Computed values

At the r2SCAN+U level, monoclinic TiPt₂O₆ [C2/m] shows an atomic volume of 11.2 A^3/atom. According to r2SCAN meta-GGA, thortveitite (scandium disilicate) has an atomic volume of 11.5 A^3/atom. Experimentally, it has a volume of 11.47 Å³/atom (diffraction).